HSE run on MoNb4 in I4/m, +1% biaxial strain in the (001) plane finished: volume per atom = 17.5 Å^3/atom
GFN1-xTB (tight binding) run on SiGe in P2_1, -3% uniaxial strain along [100] finished: volume per atom = 21.0 Å^3/atom
PET-OMAD-S+D3(BJ) (machine-learned potential) run on SnH3Cl in Cmc2_1, at 4 GPa finished: volume per atom = 13.3 Å^3/atom
GGA-PBEsol run on Sr2CaO3 in P-3m1, -1% biaxial strain in the (0001) plane finished: volume per atom = 15.6 Å^3/atom
GGA-PBEsol run on NbTa3As4 in C2 finished: volume per atom = 17.0 Å^3/atom
MACE-MPA-0 (machine-learned potential) run on perovskite RuYO3 finished: volume per atom = 11.7 Å^3/atom
GGA-PBEsol run on Ga3AlPt4Ge4 in P-43m, +2% uniaxial strain along [001] finished: volume per atom = 17.6 Å^3/atom
MS2 run on SnGeSi4 in I-4m2, -2.25% biaxial strain in the (001) plane finished: volume per atom = 21.8 Å^3/atom
r²SCAN run on MnPd2In in Fm-3m finished: volume per atom = 16.2 Å^3/atom
GGA-PBEsol run on tetragonal rutile vanadium dioxide finished: volume per atom = 9.6 Å^3/atom; vs experimental value: volume = 9.77 Å³/atom (diffraction)
r2SCAN+rVV10 run on Ba4Li3AgAs4 in Imm2 finished: volume per atom = 27.0 Å^3/atom
LDA run on In3AgAs2S2 in P-4m2, at 3 GPa finished: volume per atom = 24.4 Å^3/atom
GGA-PBEsol run on K2HfF4BrCl in Cm finished: volume per atom = 21.7 Å^3/atom
r²SCAN run on Sn2Hf2O in P4/mmm finished: volume per atom = 19.5 Å^3/atom
PET-OMAD-S (machine-learned potential) run on CdInPSe in R3m, -3% uniaxial strain along [0001] finished: volume per atom = 26.3 Å^3/atom
PET-MAD-S 1.6 (machine-learned potential) run on GeSi3 in P-4m2, +2.4% uniaxial strain along [100] finished: volume per atom = 21.0 Å^3/atom